{"formula": "Ti5In", "sg": "Amm2", "xc": "TASK", "density of states within about 0.2 eV of the Fermi level [states/eV per atom]": 0.984}
{"formula": "NaCu4SeS3", "sg": "P3m1", "xc": "PET-OMat-S (machine-learned potential)", "remark": "doubtful: the cell and its end members may not have kept one structure", "energy of mixing from NaCu4S4 and NaCu4Se4 in the P-3m1 structure [meV/atom]": -6.253}
{"formula": "hexagonal GaP", "case": "Se_Ga, doped with 6.25% selenium", "xc": "DFT-HSE06", "remark": "doubtful", "computed widest gap near the Fermi level [eV]": 0.578, "measured": "GaP (wurtzite, P63mc): band gap = 2.13 eV (nanostructure, 4 K)"}
{"formula": "Pb3CdSSe3", "sg": "Imm2", "case": "freestanding sheet, 2-layer", "xc": "optB88-vdW", "remark": "doubtful", "ionization energy [eV]": 4.7}
{"formula": "Sc4C2SbTe", "sg": "P-6m2", "case": "(11-20) surface, 3.4 Å film", "xc": "DFT-HSE06", "work function [eV]": 3.1}
{"formula": "Ca6La3Al2GaN3", "sg": "C2/m", "xc": "SG4", "remark": "doubtful: it includes the strain energy of another functional's geometry", "formation energy [eV per atom]": -0.6}
{"formula": "V5Ir4Pt", "sg": "P4/mmm", "case": "(101) surface, 10.7 Å film", "xc": "vdW-DF3-opt1", "work function [eV]": 4.6}
{"formula": "rock-salt TaC", "sg": "Fm-3m", "case": "Ir_Ta, on 1 of 16 sublattice sites", "xc": "DFT-r2SCAN", "substitution energy [eV]": 4.5}